Simulation summary

crystal & symmetry & case & theory & remark & result & observed \\
\hline
MgMn$_4$S$_6$ & R-3 & -3.6% biaxial strain in the (0001) plane, other dimensions held & GGA-PBEsol & - & mean distance to the nearest neighbour 2.322 Å; shortest distance from S to its first shell of neighbours 2.305 Å; longest distance from S to its first shell of neighbours 2.450 Å & - \\
SnGe$_2$ & C2/m & +2% biaxial strain in the (001) plane & MACE-MPA-0 (machine-learned potential) & - & volume 27.6 Å³ per atom & - \\
CaCuP & P6$_3$/mmc & -0.75% biaxial strain in the (0001) plane & r²SCAN & doubtful & density of states within about 0.2 eV of the Fermi level 0.069 states/eV per atom & - \\
Li$_2$ZnCdP$_2$ & P-4m2 & - & HSE06@PBE & - & computed band gap 1.73 eV & - \\
Ga$_2$AsCl & P-6m2 & - & rev-vdW-DF2 & - & formation energy -0.29 eV per atom & - \\
Sc$_2$GaAlO$_6$ & P-6m2 & +0.75% biaxial strain in the (10-10) plane & GGA-PBEsol & - & energy relative to the unstrained cell 1.020 meV/atom; mean in-plane stress, positive in tension 2.285 GPa & - \\
Ni$_4$SiGe$_3$ & Pm & - & GGA-PBEsol & - & volume 12.8 Å³ per atom & - \\
GeSiO$_4$ & C222$_1$ & - & r²SCAN & - & computed band gap 4.87 eV & - \\
YScGaN$_3$ & P3m1 & -1% biaxial strain in the (0001) plane & GGA-PBE & without LO-TO splitting & highest zone-center phonon 609 cm⁻¹ & - \\
CoPtGeSi & P4mm & - & LDA & - & density of states within about 0.2 eV of the Fermi level 0.637 states/eV per atom; mean Fermi velocity 3.011 10⁵ m/s & - \\
TaNb & Cmmm & - & r²SCAN & - & transverse speed of sound in a polycrystal 2.005 km/s; elastic Debye temperature 256.9 K & TaNb (alloy, Im-3m): Debye temperature = 260 K (calorimetric, low-temperature specific heat) \\
AgC$_6$ & P6/mmm & - & LDA & - & computed band gap 0.00 eV & - \\
GeSi3O8 & C2 & - & HSE06@PBE & - & computed band gap 6.74 eV & - \\
Ba$_2$Zr$_2$N$_3$F$_3$ & P4mm & -1.5% biaxial strain in the (001) plane & GGA-PBE & - & volume 17.3 Å³ per atom & - \\
Ca$_2$Fe$_3$O$_5$ & C2/m & - & PBE+U & - & formation energy -2.15 eV per atom & - \\
GaB5N5P & P3m1 & -1.2% biaxial strain in the (0001) plane & PET-OMat-S (machine-learned potential) & - & volume 7.6 Å³ per atom & - \\
CsCl-type SiRu & Pm-3m & - & GGA-PBE & - & density 8.444 g/cm³; mean distance to the nearest neighbour 2.546 Å; lattice constant a 2.939 Å; mean distance from the Si site to its 8 nearest neighbours 2.546 Å & density = 8.5 g/cm³ (β, B2), a = 2.9 Å (α, CsCl type) \\
PbGe$_2$C & P3m1 & - & vdW-DF & - & volume 22.8 Å³ per atom & - \\
LaRhAs & I4$_1$md & +1.5% uniaxial strain along [110] & PW91 & - & computed band gap 0.00 eV & - \\
Hf$_3$SnO$_8$ & Pmm2 & +1% uniaxial strain along [100] & GGA-PBE & - & energy relative to the unstrained cell 0.586 meV/atom; uniaxial stress, positive in tension 1.727 GPa & - \\
PrRu₃B₂ & P6/mmm & -1% biaxial strain in the (0001) plane & GGA-PBEsol & - & density of states within about 0.2 eV of the Fermi level 1.385 states/eV per atom; spin polarisation near the Fermi level 10.45 %; largest spin moment on one atom 0.211 μB; energy relative to the unstrained cell 40.32 meV/atom; mean in-plane stress, positive in tension -4.904 GPa & - \\
Li$_2$Pt$_7$Pd$_7$ & Cm & +0.8% biaxial strain in the (010) plane & GGA-PBE & - & volume 15.1 Å³ per atom & - \\
Ba$_2$YTaF$_{12}$ & C222 & +1% uniaxial strain along [010] & LDA & - & computed smallest direct gap 4.430 eV & - \\
FeCoMnNi & Pmmm & on the lattice of FeCoPdNi & WC & - & density of states within about 0.2 eV of the Fermi level 1.743 states/eV per atom; spin polarisation near the Fermi level 3.11 %; largest spin moment on one atom 2.499 μB & - \\
CoAuSn8 & C222 & - & PET-OMat-S (machine-learned potential) & - & shear modulus (Hill average) 20.61 GPa; Young's modulus (Hill average) 54.42 GPa; Poisson's ratio (Hill average) 0.321; longitudinal speed of sound in a polycrystal 3.091 km/s; transverse speed of sound in a polycrystal 1.588 km/s; elastic Debye temperature 182.3 K & - \\
Ba$_3$Zr$_2$S$_4$Te$_3$ & I4mm & - & GGA-PBE & - & density of states within about 0.4 eV of the Fermi level 0.168 states/eV per atom & - \\
MgCdZn$_2$O$_4$ & Cm & - & HSE06@PBE & - & computed smallest direct gap 2.331 eV & - \\
In$_3$AlB$_2$N$_6$ & Cm & - & rev-vdW-DF2 & - & formation energy -0.23 eV per atom & - \\
InAl$_5$N$_5$Sb & P3m1 & -1% biaxial strain in the (0001) plane & GGA-PBEsol & - & volume 13.3 Å³ per atom & - \\
B$_4$Al$_4$N$_5$P$_3$ & Pm & - & GGA-PBE & - & formation energy -0.48 eV per atom & - \\
rock-salt SnSb & - & +2% uniaxial strain along [111], other dimensions held & WC & doubtful: the k-mesh, or the interpolation on it, may be too coarse & density of states within about 0.2 eV of the Fermi level 0.499 states/eV per atom; mean Fermi velocity 12.82 10⁵ m/s & - \\
4H-CdI2 & P63mc & - & PBE+D3 & - & volume 36.2 Å³ per atom & CdI2 (P3m1): volume = 35.47 Å³/atom (diffraction) \\